compound, space group, case, functional, remark, top zone-centre optical mode [cm-1], experiment
zinc-blende AlP, -, -, PBE, without LO-TO splitting, 427, "zone-centre TO phonon = 13.2 THz, or 440.3 cm⁻¹"
hcp Co, -, -, EAM (force field), without LO-TO splitting, 321, -
NiO, -, 2D sheet, PBE, without LO-TO splitting, 451, -
2H-WSe2, -, +3% strain applied along the [11-20] axis, CHGNet 0.3.0+D3(BJ) (machine-learned potential), without LO-TO splitting, 284, unstrained WSe2 (P63/mmc): highest zone-centre phonon = 310 cm⁻¹ (resonant Raman scattering)
w-InN, -, -, PBE+D3, without LO-TO splitting, 541, "InN (F-43m): highest zone-centre phonon = 457 cm⁻¹ (film, Raman scattering)"
LaSc2S4Cl, No. 123, -, PBEsol, without LO-TO splitting, 338, -
InAl2P3, No. 156, +1% strain applied along the [1-100] axis, PBE, without LO-TO splitting, 427, -
HfO2, Pca21, -2% uniaxial strain along [100], PBEsol, without LO-TO splitting, 740, unstrained HfO2 (P21/c): highest zone-centre phonon = 773 cm⁻¹ (Raman scattering)